Calculated properties

Task: estimate the PBEsol+D3 result for CaSrTe2 in #123.
Answer: volume 33.1 Å3/atom

Q: What does GGA-PBE give for 2H-SiGe?
A: The ρ is 3.822 g/cm^3, the average distance from each atom to its closest neighbor is 2.418 Å, the lattice parameter a is 3.941 Å, the c lattice constant is 6.507 Å and the closest interatomic contact involving silicon is 2.418 Å.

Task: estimate the GFN1-xTB (tight binding) result for GaAl3P3As in R3m.
Answer: volume 21.7 Å3/atom

Q: What does LAK give for hexagonal InN (-1.5% uniaxial strain along [0001])?
A: The volume is 16.1 Å3/atom.
In the lab, unstrained InN (P63mc) shows a volume of 15.39 Å³/atom (diffraction).

Q: What does optB88-vdW give for AgCrSeTe in R3m?
A: The magnetization M is 0.75 μB per atom.

Task: estimate the GGA-PBEsol result for a 2D slab of ReMoWS6 (-1.2% uniaxial strain in its plane, at right angles to a shortest lattice vector).
Answer: work function 4.13 eV

Task: estimate the GGA-PBEsol result for TiSi4C5 in #160 (+2% biaxial strain in the (0001) plane).
Answer: me* 0.87 mₑ

Q: What does r²SCAN+D3(BJ) give for Mo2SSe3 in #31 (-1.6% biaxial strain in the (001) plane)?
A: The longest center-to-vertex distance in the S coordination polyhedron is 2.395 Å and the strain perpendicular to the (001) plane is 0.750 %.